crystal & space group & case & theory & remark & calculated smallest valence-to-conduction band gap at the same k-point [eV] & lab value \\
\hline
As₃AlN₄ & R3m & - & HSE06 hybrid DFT & - & 0.890 & - \\
LiAgGa₂S₄ & I4̄2m & +2.4% (001) biaxial strain, out-of-plane dimension fixed & evGW0@r2SCAN & - & 2.798 & - \\
Mo₂WSe₆ & Cm & under an applied pressure of 1 GPa & HSE06+D3 & - & 1.658 & - \\
InAl2NAs2 & Imm2 & - & HISS+SOC & - & 1.259 & - \\
Rb₂MgCdAs₂ & P4̄m2 & - & HSE06 hybrid DFT & - & 1.223 & - \\
cubic ZnS & - & ε = +2% along [001], all other strain components zero & HSE06 hybrid DFT & - & 3.265 & unstrained ZnS (sphalerite, F-43m): band gap = 3.6 eV \\
SnGe₃C₆ & I4̄m2 & - & HSE06 hybrid DFT & doubtful & 0.403 & - \\
NaLi₃TiS₄ & P4̄3m & - & PBEsol+SOC & - & 2.840 & - \\
YBO₃ & P2₁/m & constrained to the LaBO₃ lattice & MS-PBEl & - & 4.974 & - \\
InGaBr₆ & C2 & - & optB86b-vdW & - & 2.503 & - \\
BaSi₂ & P4₃32 & uniaxial strain ε = +1% along [001] & evGW0@r2SCAN & doubtful & 0.316 & BaSi2 (Pnma): smallest direct gap = 1.39 eV (film, 500 nm, 295 K, direct absorption edge from photocurrent spectrum) \\
Y₂Si₂S₇ & C2/m & - & DSH & - & 3.489 & - \\
Cd₂BeS₂Te & I4̄m2 & - & HSE06 hybrid DFT & - & 1.694 & - \\
AlGeTe & R3̄m & - & HSE06+D3(BJ) & - & 1.163 & - \\
BaS3 & P-421m & - & DFT (PBEsol) & - & 1.332 & BaS3 (P-421m): optical gap = 2.6 eV (give or take 0.1, at room temperature, from a Tauc plot of transmittance, on a polycrystalline film) \\
BiSb3Te6 & R3m & - & rVV10 & doubtful: the gap is so narrow that the bands may be crossed or inverted & 0.016 & BiSb3Te6 (alloy, R-3m): band gap = 0.17 eV (FTIR absorption edge) \\